Simulation summary

* MnGaGe [P4/nmm], spins ferromagnetic: AM05 mean density of states in a window of roughly ±0.4 eV centred on E_F 0.588 states/eV per atom, spin polarization near the Fermi level -1.37 %
* Sr2Fe2O5 [Pbcm]: r2SCAN+rVV10 mean density of states in a window of roughly ±0.4 eV centred on E_F 0.173 states/eV per atom, spin polarization near the Fermi level -62.96 %, largest on-site spin moment 3.805 μB [experiment: Sr2Fe2O5 (Pnma): ordered moment = 4.5 μB (for Fe, 77 K)]
* barium scandium hafnium oxide (Ba3Sc2HfO9) [P-3m1, no. 164], -1% biaxial strain in the (0001) plane: PBEsol mean density of states in a window of roughly ±0.4 eV centred on E_F 0.787 states/eV per atom, strain energy per atom 2.213 meV atom⁻¹, direction-averaged in-plane stress σ_ip (positive for tension) -2.346 GPa
* lanthanum iron oxide (LaFe3O4) [Pm-3n, no. 223], on the lattice of LaAg3O4: TM mean density of states in a window of roughly ±0.4 eV centred on E_F 0.725 states/eV per atom, spin polarization near the Fermi level -90.53 %, largest on-site spin moment 3.417 μB
* Mn-Pb compound MnPb2 [I4/mcm, no. 140], on the lattice of MnSn2: HSE06 mean density of states in a window of roughly ±0.4 eV centred on E_F 0.443 states/eV per atom, spin polarization near the Fermi level -32.37 %, largest on-site spin moment 3.622 μB
* Mn-Ru-Pb compound MnRu4Pb3 [I4/mmm, no. 139], -0.8% biaxial strain in the (001) plane: r2SCAN mean density of states in a window of roughly ±0.4 eV centred on E_F 0.607 states/eV per atom, largest on-site spin moment 4.051 μB, strain energy per atom 1.962 meV atom⁻¹, direction-averaged in-plane stress σ_ip (positive for tension) -2.237 GPa
* Ni-Au-Sn-Pb compound Ni6Au2SnPb11 [Pm, no. 6]: HSE06 mean density of states in a window of roughly ±0.4 eV centred on E_F 0.377 states/eV per atom
* zirconium niobium aluminum carbide (ZrNb2AlC2) [P63/mmc, no. 194]: PBEsol mean density of states in a window of roughly ±0.4 eV centred on E_F 0.301 states/eV per atom
* V7Cr6 [R-3m], +4.5% biaxial strain in the (0001) plane, other dimensions held: r2SCAN (remark: doubtful: the average over energy may be far from the value at the Fermi level itself, and can even change the other way) mean density of states in a window of roughly ±0.4 eV centred on E_F 0.991 states/eV per atom
* V-Au compound VAu4 [C2/m, no. 12], +3% biaxial strain in the (100) plane: r2SCAN (remark: doubtful: the cells may be in different spin or electronic states, so their differences needn't come from the stated change) mean density of states in a window of roughly ±0.4 eV centred on E_F 0.494 states/eV per atom, largest on-site spin moment 2.503 μB, strain energy per atom 14.22 meV atom⁻¹, direction-averaged in-plane stress σ_ip (positive for tension) 3.425 GPa [experiment: unstrained VAu4 (I4/m): ordered moment = 1 μB (for V, pulsed-field magnetization)]
* Co-In compound CoIn2 [Fddd, no. 70]: mBEEF mean density of states in a window of roughly ±0.4 eV centred on E_F 0.812 states/eV per atom
* Ge7Si6C [R3m, no. 160], at 8 GPa: GFN1-xTB (tight binding) mean density of states in a window of roughly ±0.4 eV centred on E_F 0.103 states/eV per atom